ScLuO₃ (R3̄c)
functional: MACE-MPA-0 (machine-learned potential)
shear modulus (Hill average): 57.46 GPa
Young's modulus (Hill average): 151.1 GPa
elastic constant C11: 280.0 GPa
elastic constant C12: 174.7 GPa
elastic constant C13: 74.40 GPa
elastic constant C33: 142.8 GPa

InAl₂BP₄ (P3m1)
functional: PBE
theoretical band gap: 0.00 eV

Pb₅Hf₄ZrO₁₅ (Cmm2), +2% biaxial strain in the (001) plane
functional: MACE-MPA-0 (machine-learned potential)
volume: 15.0 Å³ per atom

InGa₄AlP₆ (R3)
functional: HSE06@PBE
theoretical band gap: 2.09 eV

4H-germanium, -1.5% biaxial strain in the (10-10) plane
functional: PBEsol
volume: 22.5 Å³ per atom
measured: unstrained Ge (Fd-3m): volume = 22.64 Å³/atom (298 K, diffraction)

CoNiGeSi (Pmn21), -1.5% uniaxial strain along [100]
functional: PBE
volume: 12.7 Å³ per atom

HfZrTi₂N₄ (Cmmm), +4.5% biaxial strain in the (001) plane, other dimensions held
functional: PW91
theoretical band gap: 0.00 eV

Zn₃S₂Se (I4̄m2), -0.5% biaxial strain in the (001) plane
functional: LDA
volume: 19.6 Å³ per atom

C1b MnPtSb
functional: PBE
volume: 20.1 Å³ per atom
measured: volume = 19.81 Å³/atom (diffraction)

Ga₃AlN₃P (P3m1), -0.75% biaxial strain in the (0001) plane
functional: r2SCAN+D3(BJ)
density of states within about 0.2 eV of the Fermi level: 0.055 states/eV per atom

Sr₂SO (P4/mmm)
functional: r2SCAN+rVV10
theoretical band gap: 2.56 eV

MoWO₅ (Cmcm)
functional: PBEsol
formation energy: -1.90 eV per atom

MoNb4C2N3 (R-3m), at 5 GPa
functional: AM05
remark: doubtful: the k-mesh, or the interpolation on it, may be too coarse
density of states within about 0.2 eV of the Fermi level: 0.494 states/eV per atom

TiSnS₂Se₂ (C2/m), +1% uniaxial strain along [010]
functional: PBE+D3(BJ)
volume: 22.2 Å³ per atom

CdInGaTe4 (P222)
functional: PBEsol
formation energy: -0.31 eV per atom

WZ aluminium arsenide
functional: PBEsol
volume: 23.0 Å³ per atom
measured: AlAs (F-43m): volume = 22.67 Å³/atom (diffraction)